Within HSE06 hybrid DFT, Cd2HgZnSe3S (space group No. 25) is found to have a theoretical band gap of 1.13 eV.
Within MACE-MPA-0 (machine-learned potential), TaCo3S4 (space group No. 215) (remark: not the ground state; without LO-TO splitting) is found to have a highest zone-center phonon frequency of 372 cm⁻¹.
Within r2SCAN meta-GGA, InGaAl2P3As (space group Cm) (remark: without LO-TO splitting) is found to have a highest zone-center phonon frequency of 419 cm⁻¹.
Within PET-OMat-S (machine-learned potential), Mg3HfTi2N6 (space group No. 12) is found to have a volume of 10.5 Å³ per atom.
PbGe3C2 (space group No. 156) (at 5 GPa) was studied in WC (remark: doubtful), where its density of states within about 0.2 eV of the Fermi level equals 0.179 states/eV per atom.
Sr6ZrSe8 (space group No. 225) was studied in DFT (PBEsol), where its elastic constant C44 equals 19.65 GPa, its Poisson's ratio (Hill average) equals 0.241, its longitudinal speed of sound in a polycrystal equals 4.094 km/s, its transverse speed of sound in a polycrystal equals 2.391 km/s and its elastic Debye temperature equals 252.5 K.
MnPt (space group No. 51) was studied in r2SCAN meta-GGA (remark: not the ground state; doubtful), where its density of states within about 0.2 eV of the Fermi level equals 0.306 states/eV per atom, its mean Fermi velocity equals 8.732 10⁵ m/s, its spin polarisation near the Fermi level equals -15.34 % and its largest spin moment on one atom equals 4.191 μB. Experiment gives MnPt (P4/mmm) an ordered moment of 4.3 μB (for Mn, at room temperature).
Within DFT (PBEsol), BaSrFe2C6 (space group No. 225) is found to have a net magnetic moment of 0.46 μB per atom.
NiTi (space group No. 11) (+1% uniaxial strain along [100]) was studied in r2SCAN meta-GGA, where its lowest optical phonon at the zone centre (negative if imaginary) equals 153.3 cm⁻¹.
TiPd4 (space group No. 87) (on the lattice of CrPd4) was studied in MACE-MPA-0 (machine-learned potential), where its lowest optical phonon at the zone centre (negative if imaginary) equals 111.0 cm⁻¹.
Within PET-OMat-S (machine-learned potential), Zr2AuAs4 (space group P-4m2) is found to have a shear modulus (Hill average) of 42.48 GPa, a Young's modulus (Hill average) of 112.5 GPa, an elastic constant C11 of 161.5 GPa, an elastic constant C12 of 95.69 GPa, an elastic constant C13 of 77.37 GPa and an elastic constant C33 of 142.6 GPa.
Pb4S6SeTe (space group No. 160) (on the lattice of Sn4S6SeTe) was studied in r2SCAN meta-GGA, where its mean distance to the nearest neighbour equals 2.577 Å and its mean distance from the Pb site to its 6 nearest neighbours equals 2.870 Å.
VMoSi3Ge (space group No. 8) was studied in PET-OMat-S (machine-learned potential), where its shear modulus (Hill average) equals 137.2 GPa, its Young's modulus (Hill average) equals 325.3 GPa, its highest zone-centre vibration of the computed cell equals 383.4 cm⁻¹, its energy of mixing from VMoSi4 and VMoGe4 in the C2/m structure equals 21.53 meV/atom, its Poisson's ratio (Hill average) equals 0.185 and its longitudinal speed of sound in a polycrystal equals 7.606 km/s.
Ta4SbC2As (space group No. 187) was studied in SOGGA, where its density of states within about 0.2 eV of the Fermi level equals 0.378 states/eV per atom.
chalcopyrite CuAlS2 (+3% uniaxial strain along [001]) was studied in r2SCAN+D3(BJ) (remark: without LO-TO splitting), where its highest zone-center phonon frequency equals 451 cm⁻¹. Experimentally, unstrained CuAlS2 (I-42d) has a highest zone-centre phonon of 446 cm⁻¹ (single crystal, 300 K, Raman scattering).
LiIrTe2 (space group No. 164) was studied in r2SCAN meta-GGA, where its theoretical band gap equals 0.30 eV.